Calculated properties

* TiReSi, (10-10) film, about 8 Å thick (on the ordered crystal's own axes), with Mo for the outermost Re: r2SCAN+SOC electronic density of states near the Fermi level (within about 0.2 eV) 0.841 states/eV per atom
* Mn3Sn (space group P63/mmc), (0001) surface, 6.4 Å film: PBEsol electronic density of states near the Fermi level (within about 0.2 eV) 1.319 states/eV per atom, spin polarization near the Fermi level -2.22 %, maximum site-projected spin moment 2.268 μB
* TaC, (001) film, about 13 Å thick: PBE electronic density of states near the Fermi level (within about 0.2 eV) 0.277 states/eV per atom
* Heusler ScCu2In (space group Fm-3m): PBE electronic density of states near the Fermi level (within about 0.2 eV) 0.378 states/eV per atom, average Fermi velocity 6.023 10⁵ m/s
* Rh3W (space group P63/mmc), (0001) surface plane, 8.7 Å film: PBE electronic density of states near the Fermi level (within about 0.2 eV) 1.194 states/eV per atom
* CuAuTi2 (space group P4mm): PBEsol electronic density of states near the Fermi level (within about 0.2 eV) 0.556 states/eV per atom, average Fermi velocity 3.909 10⁵ m/s, Voigt–Reuss–Hill shear modulus 70.22 GPa, E_Hill 183.0 GPa, C11 203.6 GPa, C12 126.9 GPa
* PtCoW2P2 (space group Pmn21), (100) surface plane, 5.9 Å film: PBEsol electronic density of states near the Fermi level (within about 0.2 eV) 0.856 states/eV per atom
* Rh5Ir (space group C2/m): PBE electronic density of states near the Fermi level (within about 0.2 eV) 1.309 states/eV per atom
* SnAuCu (space group I4/mmm), (001) surface plane, 12.8 Å film: PBEsol (remark: doubtful) electronic density of states near the Fermi level (within about 0.2 eV) 0.401 states/eV per atom
* rock-salt cadmium monoxide, (001) surface plane, 11.6 Å film: LDA electronic density of states near the Fermi level (within about 0.2 eV) 0.055 states/eV per atom
* gold, (111)-oriented slab, about 7 Å thick, with Pt for the outermost Au: PBE electronic density of states near the Fermi level (within about 0.2 eV) 1.353 states/eV per atom
* tetrataenite (FeNi): PBE electronic density of states near the Fermi level (within about 0.2 eV) 0.632 states/eV per atom, average Fermi velocity 4.527 10⁵ m/s, spin polarization near the Fermi level -46.93 %, maximum site-projected spin moment 2.652 μB; vs observed: FeNi (alloy, Fm-3m): ordered moment 2.6 μB (for Fe, neutron diffuse scattering)
* ordered Sn0.5Ge0.5Se2 (space group P2/m): LDA (remark: doubtful) electronic density of states near the Fermi level (within about 0.2 eV) 0.188 states/eV per atom
* CrZrCN (space group P3m1), (11-20) surface plane, 4.5 Å film: PBEsol electronic density of states near the Fermi level (within about 0.2 eV) 0.603 states/eV per atom, spin polarization near the Fermi level 18.11 %, maximum site-projected spin moment 1.353 μB
* GaAu, (001)-oriented slab, about 13 Å thick, with Zn for the outermost Ga: RPBE electronic density of states near the Fermi level (within about 0.2 eV) 0.288 states/eV per atom
* Si2CGe (space group P3m1), (11-20) surface plane, 3.4 Å film: PBE electronic density of states near the Fermi level (within about 0.2 eV) 0.114 states/eV per atom
* rock-salt InN (space group Fm-3m), (001) surface, 11.6 Å film: r²SCAN electronic density of states near the Fermi level (within about 0.2 eV) 0.103 states/eV per atom
* NiCoSi4 (space group Pmmn), (100) surface plane, 7.5 Å film: PBEsol electronic density of states near the Fermi level (within about 0.2 eV) 0.408 states/eV per atom
* Bi, (0001) film, about 8 Å thick, with Sn for the outermost Bi: PBEsol electronic density of states near the Fermi level (within about 0.2 eV) 0.741 states/eV per atom
* SnTiS4 (space group P2/m), ultrathin sheet, 1 layer: PBE+D3(BJ) electronic density of states near the Fermi level (within about 0.2 eV) 0.119 states/eV per atom
* Ca2Cu (space group Pnma), (010) surface, 6.2 Å film: PBEsol electronic density of states near the Fermi level (within about 0.2 eV) 0.657 states/eV per atom
* Pt2Ni, (0001) film, about 13 Å thick ({111} on the underlying cubic axes), with Pd for the outermost Pt: PBEsol electronic density of states near the Fermi level (within about 0.2 eV) 1.603 states/eV per atom, spin polarization near the Fermi level -60.95 %, maximum site-projected spin moment 0.916 μB
* ZnCuS4 (space group P21/c), (001) surface plane, 5.9 Å film: PBEsol electronic density of states near the Fermi level (within about 0.2 eV) 0.343 states/eV per atom
* Ga3N2As (space group I-4m2), (100) surface, 7.0 Å film: PBE+D3(BJ) electronic density of states near the Fermi level (within about 0.2 eV) 0.089 states/eV per atom
* titanium disilicide, (001)-oriented slab, about 8 Å thick, with Ta for the outermost Ti: PBEsol electronic density of states near the Fermi level (within about 0.2 eV) 0.705 states/eV per atom
* TiNbRu2, (110) film, about 9 Å thick, with Ir for the outermost Ru: PBE (remark: doubtful) electronic density of states near the Fermi level (within about 0.2 eV) 0.600 states/eV per atom
* W3Ge2Si4 (space group C2/m): RPBE (remark: doubtful) electronic density of states near the Fermi level (within about 0.2 eV) 0.128 states/eV per atom
* NiTiSi2, (001)-oriented slab, about 10 Å thick (on the ordered crystal's own axes): PBEsol electronic density of states near the Fermi level (within about 0.2 eV) 0.668 states/eV per atom
* Pt2LaSi2 (space group P4/nmm): r²SCAN electronic density of states near the Fermi level (within about 0.2 eV) 0.468 states/eV per atom
* NiCo5 (space group P2/m), (001) surface plane, 18.0 Å film: LDA electronic density of states near the Fermi level (within about 0.2 eV) 1.166 states/eV per atom, spin polarization near the Fermi level -68.05 %, maximum site-projected spin moment 1.700 μB
* ReMoS2Te2 (space group Imm2), (110) surface plane, 15.0 Å film: PBE electronic density of states near the Fermi level (within about 0.2 eV) 0.308 states/eV per atom
* ordered Ta0.8Nb0.2C (space group C2/m), (100) surface plane, 13.7 Å film: vdW-DF-C09 electronic density of states near the Fermi level (within about 0.2 eV) 0.274 states/eV per atom